Computed values

With GGA-PBEsol, we obtain for Sb_Bi in potassium hexafluorobismuthate(V) (P4_2/mcm) (1 in 4) a calculated widest gap near the Fermi level of 3.041 eV and a calculated gap between filled and empty levels of 3.041 eV.

With PBE+D3(BJ), we obtain for GaIn6P7 (R3m) a calculated widest gap near the Fermi level of 0.631 eV and a calculated gap between filled and empty levels of 0.631 eV.

With LDA, we obtain for neutral In_Sc in ScInN2 (I4_1/amd) (32-atom cell) a calculated widest gap near the Fermi level of 1.554 eV and a calculated gap between filled and empty levels of 1.554 eV.

With revPBE, we obtain for neutral Se_S in MoSSe (P-6m2) (24-atom cell) a calculated widest gap near the Fermi level of 0.702 eV and a calculated gap between filled and empty levels of 0.702 eV. When MoSSe (P3m1) is measured, the optical gap is 1.78 eV (film, 1 layer, 0 K, photoluminescence of the neutral exciton).

With HSE06, we obtain for neutral V_As in indium monoarsenide (Imm2) (under +2.25% of biaxial strain in the (110) plane, 32-atom cell) a calculated widest gap near the Fermi level of 0.503 eV, a calculated gap between filled and empty levels of 0.000 eV and a largest spin moment on one atom of 0.041 μB. Measurements on undoped InAs (F-43m) find a band gap of 0.35 eV (bulk).

With HSE06, we obtain for a 2D sheet of WSSe a calculated widest gap near the Fermi level of 2.440 eV and a calculated gap between filled and empty levels of 2.440 eV.

With HSE06@PBE, we obtain for Sb substituting for Si in SiO2 (Pna21) (12.5% Sb) a calculated widest gap near the Fermi level of 3.404 eV, a calculated gap between filled and empty levels of 1.908 eV, a net spin moment of the cell of 1 μB and a largest spin moment on one atom of 0.196 μB. Measurements on undoped SiO2 (amorphous, fused silica) find a band gap of 9.0 eV (298 K).

With LDA, we obtain for P_C in Al2CS (R3m) (1 in 7) a calculated widest gap near the Fermi level of 0.918 eV and a calculated gap between filled and empty levels of 0.000 eV.

Calculations on baddeleyite-type hafnium(IV) oxide with PBE0 yield a calculated widest gap near the Fermi level of 6.437 eV and a calculated gap between filled and empty levels of 6.437 eV. Experimentally, it has a band gap of 6.0 eV (monoclinic, approximate).

Calculations on layered hexagonal aluminium nitride with HSE06@PBE yield a calculated widest gap near the Fermi level of 4.518 eV and a calculated gap between filled and empty levels of 4.518 eV. Experiment gives AlN (adamantine, P63mc) a band gap of 6.2 eV (300 K).

Calculations on neutral Cd_i in CdZnSSe (P3m1) (under +1% of biaxial strain in the (0001) plane (on the ordered crystal's own axes), 36-atom cell) with rVV10 yield a calculated widest gap near the Fermi level of 0.467 eV and a calculated gap between filled and empty levels of 0.404 eV. Measurements on Cd0.5Zn0.5S0.5Se0.5 (wurtzite, P63mc) find a band gap of 2.45 eV (film, 300 K, optical transmission).

With HSE03, we obtain for a neutral N vacancy (site 6 of 6) in ZnAl6SiN8 (Pm) (32-atom cell) a calculated widest gap near the Fermi level of 2.358 eV, a calculated gap between filled and empty levels of 0.887 eV, a net spin moment of the cell of 1 μB and a largest spin moment on one atom of 0.080 μB.